When unstrained Fe3Ga (Pm-3m) is measured, the volume is 12.45 Å³/atom (diffraction). Within DFT (LDA), Fe3Ga (Immm) (+2% uniaxial strain along [010]) is found to have a volume of 11.0 Å³ per atom. Ni2W (P6/mmm) was studied in DFT (r2SCAN), where its formation energy from the elements equals 0.00 eV/atom. Co2GeS4 (I-42m) was studied in PBEsol+SOC, where its maximum atom-resolved spin moment equals 1.811 Bohr magnetons and its maximum absolute local orbital moment equals 0.123 Bohr magnetons. AuTa4C2P (P-6m2) was studied in DFT (PBEsol) (remark: without LO-TO splitting), where its top zone-centre optical mode equals 665 1/cm. Within DFT (PBEsol), Sn3PbTe2Se2 (Cmmm) is found to have a Debye temperature from elastic constants of 218.8 K. Rb2CsAt3 (P-3m1) ((0001) biaxial strain, ε = +0.5%) was studied in HSE06+BSE, where its RI at 589 nm (incl. excitons) equals 2.054. PtRbO6Cl (P312) (under uniaxial strain of -0.5% in the [0001] direction) was studied in r2SCAN+rVV10, where its E(ε) − E(0) equals 0.078 meV per atom and its stress along the uniaxial loading direction (positive for tension) equals -0.354 GPa. Within DFT (PBEsol), SnGeSi2O8 (Immm) is found to have a bulk elastic modulus of 248 GPa. Zn3SSeTe (Cm) was studied in DFT (r2SCAN), where its average distance from the Zn site to its 4 nearest neighbors equals 2.482 Å. ilmenite-type NiMnO3 (R-3) ((0001) biaxial strain, ε = -2%) was studied in PBEsol+DMFT, where its maximum PM-phase persistent d-shell moment equals 2.920 Bohr magnetons and its largest instantaneous d-shell magnetic moment equals 3.109 Bohr magnetons. Within PBEsol+DMFT, MnGa (Cmcm) (+1.2% shear strain between [100] and [010]) is found to have a maximum PM-phase persistent d-shell moment of 3.129 Bohr magnetons and a largest instantaneous d-shell magnetic moment of 3.378 Bohr magnetons. Zn2RuY3 (P4/mmm) was studied in rev-vdW-DF2, where its volume equals 21.5 Å³ per atom. Within DFT (r2SCAN), HgCu2SiSTe2Se (Cm) is found to have a hole eff. mass (directional harmonic avg.) of 0.271 m0, a highest Gamma-point phonon wavenumber of the calculated cell of 470.3 1/cm and a mixing enthalpy with respect to Cm Cu2HgSiSSe3 and Cm Cu2HgSiSTe3 of 13.16 meV per atom. Ga3Ir4Ge (P4/mmm) was studied in r2SCAN-L, where its volume equals 14.3 Å³ per atom. SrCsH2F (P4/mmm) was studied in PET-MAD-S 1.6+D3(BJ) (machine-learned potential), where its lowest zone-center optical phonon frequency (negative if imaginary) equals 46.68 1/cm. Experiment gives BP (cubic, F-43m) a density of 2.97 g/cm³ (theoretical density). Within DFT (r2SCAN), wurtzite BP (P63mc) is found to have a unit-cell edge length a of 3.188 Å, a cell parameter along the c axis of 5.290 Å, a volumetric mass density of 2.981 g/cc, a mean nearest-neighbour (NN) spacing of 1.957 Å and an average distance from B to its 4 nearest neighbors of 1.963 Å. Within DFT (r2SCAN), BiLi2NaBr6 (R-3) ((0001) in-plane biaxial strain of +2.25%, no out-of-plane cell relaxation) is found to have a lowest zone-center optical phonon frequency (negative if imaginary) of 40.95 1/cm, an average ε_∞ of 3.429, an isotropically averaged refractive index n(λ → ∞) of 1.852 and an extraordinary minus ordinary refractive index of -0.178. BaSi6N8O (Imm2) (-2.4% biaxial strain in the (001) plane) was studied in CHGNet 0.3.0 (machine-learned potential), where its volume equals 11.8 Å³ per atom. ordered Ta0.5Nb0.5Pd (P4/mmm) was studied in rMS-RPBEl, where its volume equals 16.0 Å³ per atom. NaSr2LaSe4 (P2/m) (-1% biaxial strain in the (001) plane) was studied in DFT (PBEsol), where its lowest zone-center optical phonon frequency (negative if imaginary) equals 61.62 1/cm, its average ε_∞ equals 5.920 and its isotropically averaged refractive index n(λ → ∞) equals 2.433. TiCuNi2 (I4/mmm) was studied in vdW-DF-cx, where its average DOS within approximately ±0.2 eV of the Fermi level equals 0.451 states/eV per atom and its mean magnitude of the group velocity on the Fermi surface equals 3.907 10⁵ m/s. Within MACE-MPA-0 (machine-learned potential), ZnTiSc2 (P4/mmm) is found to have a formation energy from the elements of -0.13 eV/atom. Within PET-OMAD-S+D3(BJ) (machine-learned potential), B4PAsSb2 (R3m) (under uniaxial strain of +1% in the [11-20] direction) is found to have an E(ε) − E(0) of 0.981 meV per atom and a stress along the uniaxial loading direction (positive for tension) of 2.100 GPa. Within MN15, ordered Sc0.5In0.5N (I4_1/amd) ((001) in-plane biaxial strain of +1.5%, no out-of-plane cell relaxation) is found to have a computed VBM–CBM gap of 3.87 eV.